{"formula": "BrEuH (100)", "sg": "P4/nmm, no. 129", "case": "8.1 Å slab", "xc": "PBEsol", "maximum spin magnetic moment on a single atom [Bohr magnetons]": 6.730}
{"formula": "AsSb₂Sc₄Te", "sg": "P2/m, no. 10", "xc": "r²SCAN", "D(E) averaged from about 0.4 eV below to about 0.4 eV above EF [states/eV per atom]": 0.340}
{"formula": "Se₄SnTa", "sg": "C2/m, no. 12", "xc": "r2SCAN+D3(BJ)", "unit-cell parameter a [Å]": 13.82, "lattice constant b [Å]": 3.657, "length of lattice vector c [Å]": 6.749, "mass per unit volume [g/cm^3]": 6.825, "average nearest-neighbor distance [Å]": 2.614, "mean nearest-neighbour (NN) distance of tantalum for a coordination number of 6 [Å]": 2.598}
{"formula": "MnGaGe", "sg": "P4/nmm", "case": "Ni substituting for Ga, 1 in 8", "xc": "PBEsol+DMFT", "largest long-lived d-shell local moment in the paramagnetic state [Bohr magnetons]": 2.138, "largest instantaneous d-shell magnetic moment [Bohr magnetons]": 2.697}
{"formula": "CoMoRuSi₃", "sg": "R3m, no. 160", "case": "W_Mo (4-fold site), 1 in every 6 substituted", "xc": "r²SCAN", "unit-cell parameter a [Å]": 3.892, "length of lattice vector c [Å]": 39.78, "doped-site bond distance d_avg, averaged over the 4 nearest neighbours [Å]": 2.419, "relative change in volume per atom [%]": 0.128}
{"formula": "O₈Si₃Sn", "sg": "P3m1, no. 156", "xc": "HSE06", "atomic volume [Å^3/atom]": 19.3}
{"formula": "stannite CdCu₂S₄Sn", "case": "Mn_Cu, 1 in every 8 substituted", "xc": "PBEsol", "ΔE_sub [eV]": 0.44}
{"formula": "BaMgSi", "sg": "Pnma, no. 62", "case": "neutral V_Mg, 24-atom cell, chemical potentials of the pure elements", "xc": "WC", "remark": "doubtful: it includes the strain energy of another functional's geometry", "E_form [eV]": 1.81}
{"formula": "Br₂CdCl₂Na₂", "sg": "Cmmm, no. 65", "xc": "WC", "remark": "doubtful", "harmonic average of the effective mass of holes over crystal directions [m0]": 1.215}
{"formula": "CoFe₄Ni₃", "sg": "I4/mmm, no. 139", "case": "Pt_Ni (next to 2 Co, 8 Fe and 2 Ni), 1 in every 12 substituted", "xc": "GAM", "remark": "doubtful: it includes the strain energy of another functional's geometry", "ΔE_sub [eV]": -0.32}
{"formula": "Ag₃Pt₁₃", "sg": "Amm2, no. 38", "case": "neutral Pt_Ag (next to 2 Ag and 10 Pt), 32-site supercell", "xc": "HSE06", "D(E) averaged from about 0.4 eV below to about 0.4 eV above EF [states/eV per atom]": 0.936}
{"formula": "Cs2NaMnH6", "sg": "P-3m1", "case": "(11-20) surface, 6.2 Å film", "xc": "r²SCAN", "surface energy [J/m^2]": 0.24}
{"formula": "CuPtSn₂Zn₃", "sg": "P6₃/mmc, no. 194", "case": "Bi_Sn, 1 in every 12 substituted", "xc": "r²SCAN", "unit-cell parameter a [Å]": 4.320, "length of lattice vector c [Å]": 15.39, "doped-site bond distance d_avg, averaged over the 7 nearest neighbours [Å]": 2.890, "relative change in volume per atom [%]": 1.043}
{"formula": "IrPtZr₄ (101)", "sg": "P4/mcc, no. 124", "case": "8.4 Å slab", "xc": "r2SCAN+SOC", "workfunction [eV]": 3.63}
{"formula": "Ag₃CuS₈Si₂Zn₂", "sg": "P1, no. 1", "xc": "HSE06", "atomic volume [Å^3/atom]": 20.3}
{"formula": "AgSbS2", "sg": "P2/c", "case": "(001) surface, 5.4 Å film", "xc": "mTASK", "ionization potential [eV]": 5.10}
{"formula": "F₆PdZn (112̄0)", "sg": "R3̄, no. 148", "case": "10.0 Å slab", "xc": "r²SCAN", "E_vac − E_CBM [eV]": 7.76}
{"formula": "SSe₃Sn₂", "sg": "Pmn2₁, no. 31", "case": "sheet, 1 monolayer", "xc": "LDA", "remark": "doubtful", "ionization potential [eV]": 6.08}
{"formula": "AlCoNb (010)", "sg": "Pnma, no. 62", "case": "7.7 Å slab", "xc": "PBEsol", "workfunction [eV]": 4.64}
{"formula": "CoNi4", "sg": "C2/m", "case": "(100) surface, 7.1 Å film", "xc": "PBEsol", "D(E) averaged from about 0.2 eV below to about 0.2 eV above EF [states/eV per atom]": 1.419, "spin polarisation in the vicinity of the Fermi level [%]": -77.47, "maximum spin magnetic moment on a single atom [Bohr magnetons]": 1.772}
{"formula": "Ba2GaAsO", "sg": "P-1", "case": "neutral As vacancy, 30-atom cell", "xc": "SCAN", "net spin magnetisation per cell [Bohr magnetons]": 1, "maximum spin magnetic moment on a single atom [Bohr magnetons]": 0.074}
{"formula": "Br₃Cl₃KNa₂Y", "sg": "P1, no. 1", "xc": "PBEsol", "atomic volume [Å^3/atom]": 30.1}
{"formula": "MgAgAs-type ErNiSb (110)", "case": "6.6 Å slab", "xc": "PBEsol", "D(E) averaged from about 0.2 eV below to about 0.2 eV above EF [states/eV per atom]": 2.828, "spin polarisation in the vicinity of the Fermi level [%]": -81.72, "maximum spin magnetic moment on a single atom [Bohr magnetons]": 2.643}
{"formula": "GeLi₂RaSe₄ (100)", "sg": "I4̄2m, no. 121", "case": "3.5 Å slab", "xc": "MS0", "remark": "doubtful: it includes the strain energy of another functional's geometry", "surface energy [J/m^2]": 0.38}
{"formula": "BaO₅Sr₄ (010)", "sg": "C2/m, no. 12", "case": "5.5 Å slab", "xc": "LDA", "E_vac − E_CBM [eV]": 1.26}
{"formula": "FPRaZn", "sg": "P4/nmm, no. 129", "xc": "r2SCAN+D4", "atomic volume [Å^3/atom]": 21.4}
{"formula": "GeHfTi", "sg": "I4/mmm, no. 139", "xc": "r²SCAN", "unit-cell parameter a [Å]": 3.781, "length of lattice vector c [Å]": 14.79}
{"formula": "C₂HfTa₂ (010)", "sg": "Immm, no. 71", "case": "8.6 Å slab", "xc": "LDA", "workfunction [eV]": 4.10}
{"formula": "Cu₂In₂SSe₃", "sg": "C2, no. 5", "xc": "PET-OMat-S (machine-learned potential)", "Voigt–Reuss–Hill shear modulus [GPa]": 21.65, "Young's modulus (Voigt–Reuss–Hill average) [GPa]": 57.52, "highest phonon frequency at q = 0 for the cell used in the calculation [cm⁻¹]": 271.9, "alloy formation enthalpy from the I4̄2d parent compounds CuInSe₂ and CuInS₂ [meV/atom]": 1.939, "ν (Hill average)": 0.328, "polycrystalline longitudinal elastic wave velocity vl [km/s]": 3.988}
{"formula": "GeSc₃Te₂", "sg": "Fddd, no. 70", "xc": "SevenNet-l3i5 (machine-learned potential)", "Voigt–Reuss–Hill shear modulus [GPa]": 27.31, "Young's modulus (Voigt–Reuss–Hill average) [GPa]": 71.84, "ν (Hill average)": 0.315, "polycrystalline longitudinal elastic wave velocity vl [km/s]": 4.420, "transverse acoustic velocity vT in polycrystalline form [km/s]": 2.297, "Debye temperature from elastic wave velocities [K]": 262.7}
{"formula": "AgCNO", "sg": "Cmcm, no. 63", "case": "Na_Ag, with 8.33% sodium", "xc": "DD-r2SCANH", "theoretical largest eigenvalue gap in the neighborhood of the Fermi level [eV]": 4.530, "theoretical ε(lowest unoccupied) − ε(highest occupied) [eV]": 4.530, "experiment": "undoped AgCNO (Cmcm): optical gap = 4.0 eV (optical)"}
{"formula": "InP", "sg": "P4₂/mnm, no. 136", "xc": "PBEsol", "theoretical band-gap energy [eV]": 0.71, "experiment": "InP (phase not stated): band gap = 1.35 eV (p-type layer)"}